Simulation summary

Task: estimate the HSE result for Ag<sub>2</sub>GeTe<sub>2</sub>S (space group Cmc2<sub>1</sub>).
Answer: theoretical band gap 0.68 eV

Task: estimate the DD-RSH-CAM result for Ca<sub>3</sub>Al<sub>2</sub>O<sub>6</sub> (space group I4/mmm).
Answer: theoretical band gap 5.90 eV

When LiNbO3 (R3c) is measured, the band gap is 4.0 eV (approximate value).
Task: estimate the r2SCANh result for ilmenite LiNbO<sub>3</sub>.
Answer: theoretical band gap 5.33 eV

Task: estimate the HSE result for Ta<sub>3</sub>O<sub>7</sub>F (space group Cmmm).
Answer: theoretical band gap 2.96 eV

Task: estimate the HSE result for Li<sub>4</sub>Ti<sub>3</sub>Sn<sub>2</sub>O<sub>12</sub> (space group C2/c).
Answer: theoretical band gap 4.48 eV

Q: What does r²SCAN give for Th<sub>3</sub>Cd<sub>2</sub>C (space group Cmmm)?
A: The theoretical band gap is 0.00 eV.

Q: What does HSE give for PbSi3Te4 (space group Pm-3m)?
A: The theoretical band gap is 0.00 eV.

Task: estimate the HSE result for BaSn<sub>3</sub>S<sub>4</sub> (space group Pm).
Answer: theoretical band gap 1.26 eV

Task: estimate the HSE result for Y2SiI2 (space group R-3m).
Answer: theoretical band gap 0.48 eV

Task: estimate the vdW-DF-cx result for Na<sub>3</sub>HgF<sub>6</sub> (space group R3).
Answer: theoretical band gap 0.00 eV

Q: What does GGA-PBEsol give for BaNb<sub>7</sub>O<sub>9</sub> (space group P4/mmm)?
A: The theoretical band gap is 0.00 eV.

Task: estimate the HSE result for inverse trirutile Mn<sub>2</sub>TeO<sub>6</sub> (space group P4<sub>2</sub>/mnm).
Answer: theoretical band gap 2.36 eV

Task: estimate the an optimally tuned hybrid result for Sc<sub>2</sub>O<sub>2</sub>S (space group P6<sub>3</sub>/mmc).
Answer: theoretical band gap 3.80 eV

Task: estimate the HSE result for BiSc(BO<sub>3</sub>)<sub>2</sub> (space group R-3).
Answer: theoretical band gap 5.16 eV

Q: What does DD-RSH-CAM with spin-orbit coupling give for Bi<sub>2</sub>TiO<sub>5</sub> (space group Cmc2<sub>1</sub>)?
A: The theoretical band gap is 4.41 eV.

Q: What does r²SCAN give for Ba<sub>3</sub>ZnIn (space group Cmcm)?
A: The theoretical band gap is 0.00 eV.

Q: What does HSE give for Ga<sub>11</sub>O<sub>15</sub>N (space group P1)?
A: The theoretical band gap is 3.49 eV.

Q: What does HSE give for CuHg2AlSe4 (space group I-4)?
A: The theoretical band gap is 0.88 eV.

Q: What does HSE give for LiNb<sub>2</sub>O<sub>5</sub> (space group P1)?
A: The theoretical band gap is 1.88 eV.

Q: What does r²SCAN give for Hg<sub>2</sub>CdS<sub>3</sub> (space group Cc)?
A: The theoretical band gap is 0.35 eV.

When Cu3V2O8 (P-1) is measured, the band gap is 2.18 eV (powder, diffuse reflectance).
Q: What does r2SCAN+U give for α-Cu<sub>3</sub>V<sub>2</sub>O<sub>8</sub> (space group P-1)?
A: The theoretical band gap is 1.15 eV.

Task: estimate the HSE06+D3 result for Cd<sub>2</sub>TeS (space group P3m1).
Answer: theoretical band gap 0.93 eV

Measurements on Li2HgSnSe4 (Pmn21) find a band gap of 1.93 eV (single crystal).
Q: What does HSE give for Li<sub>2</sub>HgSnSe<sub>4</sub> (space group I-42m)?
A: The theoretical band gap is 1.78 eV.

Task: estimate the r²SCAN result for NdAlTeO<sub>6</sub> (space group P-31c) (remark: 4f levels left out).
Answer: theoretical band gap 4.47 eV

Task: estimate the HSE result for MgSiF<sub>6</sub> (space group R-3).
Answer: theoretical band gap 10.41 eV

Task: estimate the HSE result for Mg2SnSiN4 (space group I-42m).
Answer: theoretical band gap 2.67 eV

Task: estimate the r²SCAN result for YMg<sub>2</sub>Pt (space group Cmcm).
Answer: theoretical band gap 0.00 eV

Task: estimate the HSE result for Cd<sub>3</sub>TeSe<sub>2</sub> (space group P3m1).
Answer: theoretical band gap 0.99 eV

Task: estimate the HSE result for Ti<sub>4</sub>Al<sub>2</sub>CO (space group Pmma).
Answer: theoretical band gap 0.00 eV

Q: What does r²SCAN give for BaGe (space group Cmcm)?
A: The theoretical band gap is 0.00 eV.

Q: What does HSE give for DyPSe₄ (space group P1̄) (remark: 4f levels left out)?
A: The theoretical band gap is 2.32 eV.

Task: estimate the HSE result for Ca<sub>2</sub>Zr<sub>3</sub>O<sub>8</sub> (space group C2/m).
Answer: theoretical band gap 5.46 eV